fergusonite LaNbO4
functional: HSE06 hybrid DFT
lattice constant a: 7.399 Å
lattice parameter b: 11.57 Å
c-axis length: 5.238 Å
lab value: a = 5.558, b = 11.529, c = 5.201 Å (monoclinic fergusonite, 300 K, I2/a setting, powder XRD, on the paper's own axes)

L12 PtNi3 (Pm-3m, no. 221), Au dopant on a Pt site, 1 in 8
functional: r2SCAN meta-GGA
lattice constant a: 3.631 Å
average distance from the dopant site to its 12 nearest neighbors: 2.592 Å
atomic volume change ΔΩ/Ω_0: 0.596 %

AuIn2 (Fm-3m), Sr substituting for In, 1 in 16
functional: r2SCAN meta-GGA
lattice constant a: 6.641 Å
average distance from the dopant site to its 4 nearest neighbors: 2.990 Å
atomic volume change ΔΩ/Ω_0: 3.100 %

Mg5SSe4 (Immm)
functional: HSE06 hybrid DFT
lattice constant a: 3.825 Å
lattice parameter b: 5.415 Å
c-axis length: 19.14 Å
mass density: 3.933 g/cm^3
mean nearest-neighbour distance: 2.681 Å
minimum interatomic distance: 2.629 Å